GGA-PBEsol predicts that Al$_{2}$LuO$_{6}$Sc (P$\bar{3}$m1) (shear strain of +1.5% between the [0001] and [1$\bar{1}$00] directions) has a calculated direct gap E$_{g}$,dir of 3.973 eV.
GGA-PBEsol predicts that PbTi2SnO6 (P4mm) (+1.5% biaxial strain in the (110) plane) has a harmonic mean of the directional hole effective masses of 0.478 m₀, an energy difference ΔE with respect to the unstrained lattice of 1.936 meV per atom and a direction-averaged in-plane stress σ$_{ip}$ (positive for tension) of 1.827 GPa.
PET-OMat-S (machine-learned potential) gives ordered Ta$_{0.5}$Nb$_{0.5}$C (P$\bar{6}$m2) ((10$\bar{1}$0)-plane biaxial strain: +2.25%) a volume per atom of 12 Å³/atom.
GGA-PBE predicts that NaAgClBr (R3m) (+3% biaxial strain in the (0001) plane) has a volume per atom of 25 Å³/atom.
LDA predicts that BaO$_{2}$Sn (P4mm) has a volume per atom of 17 Å³/atom.
PBE+U gives GeMnO$_{4}$Zn (Pnma) a formation energy of -2.0 eV atom⁻¹.
MACE-MPA-0 (machine-learned potential) gives Fe3RhN (Pm-3m) a volume per atom of 11 Å³/atom.
r²SCAN predicts that GaSbTe$_{3}$ (Immm) (remark: doubtful: it includes the strain energy of another functional's geometry) has a formation energy of -0.1 eV atom⁻¹.
AM05 predicts that manganese metagermanate (R$\bar{3}$) (lattice fixed to that of MnSnO$_{3}$) has a harmonic mean of the directional hole effective masses of 1.911 m₀ and a max. atomic spin moment m$_{s}$ of 4.513 μ_B. Experiment gives unstrained MnGeO3 (R-3) an ordered moment of 4.6 μB (for Mn, 4.2 K, time-of-flight neutron powder diffraction).
PET-OMat-S (machine-learned potential) predicts that double perovskite Ba2CoMoO6 (at 4.5 GPa) has a volume per atom of 13 Å³/atom. In experiments on Ba2CoMoO6 (Fm-3m) at ambient pressure, the volume is 13.22 Å³/atom (diffraction).
r²SCAN predicts that Mo3Ir (Pm-3n) (-1.5% biaxial strain in the (110) plane) has a volume per atom of 15 Å³/atom.
GGA-PBE gives NiRuSi (F$\bar{4}$3m) a volume per atom of 14 Å³/atom.
GGA-PBEsol gives hcp lanthanum metal (+2.4% strain along [11$\bar{2}$0], no Poisson relaxation) a DOS within ~0.2 eV of E$_{F}$ of 1.868 states/eV per atom, an average Fermi velocity of 3.492 10⁵ m/s, an energy difference ΔE with respect to the unstrained lattice of 2.547 meV per atom and a uniaxial stress σ (positive in tension) of 1.012 GPa.
rVV10 gives CdCl$_{2}$F$_{2}$K$_{2}$ (I4/mmm) a calculated band gap of 3.3 eV.
r2SCAN+rVV10 gives YCd3 (Fm-3m) a DOS within ~0.2 eV of E$_{F}$ of 0.306 states/eV per atom and an average Fermi velocity of 9.006 10⁵ m/s.
PBE+D3(BJ) predicts that In4Te2SeS (P3m1) (+4.5% biaxial strain in the (0001) plane) has a volume per atom of 33 Å³/atom.
GGA-PBEsol predicts that PdCo (R-3m) (remark: not the ground state; doubtful: it includes the strain energy of another functional's geometry) has a formation energy of 0.2 eV atom⁻¹.
GGA-PBEsol gives LaMnAu2 (P4/mmm) (+2% biaxial strain in the (001) plane, other dimensions held) (remark: doubtful) an energy difference ΔE with respect to the unstrained lattice of 9.318 meV per atom.
rev-vdW-DF2 gives Bi$_{2}$GeSb$_{2}$Te$_{7}$ (P$\bar{3}$m1) a volume per atom of 32 Å³/atom.
WC predicts that GePbC (P3m1) has a volume per atom of 20 Å³/atom.
SevenNet-0 (machine-learned potential) gives ordered Si$_{0.5}$Ge$_{0.25}$Sn$_{0.25}$ (R3m) a formation energy of 0.1 eV atom⁻¹.
SevenNet-l3i5+D3(BJ) (machine-learned potential) predicts that Br$_{6}$PbSn (P312) has an elastic constant C$_{44}$ of 2.24 GPa and a Poisson's ratio ν$_{H}$ in the Hill approximation of 0.363.
PBE+U gives Na2NiCrF7 (Imma) a lattice parameter a of 7.285 angstrom, a b of 10.40 angstrom and a lattice constant c of 7.530 angstrom. As measured, it has a = 7.183, b = 10.224, c = 7.414 Å (powder, on the paper's own axes).
GGA-PBE predicts that ordered GeS$_{0.125}$Se$_{0.875}$ (Pm) ((001)-plane biaxial strain: -1.5%) has a harmonic mean of the directional hole effective masses of 0.365 m₀.